Benchmark for Rb2YGaSi4O12 (C2/c)

Volume
- calculated, DFT-r2SCAN: 15.23 Å³/atom
- measured: 15.22 Å³/atom (293 K, diffraction)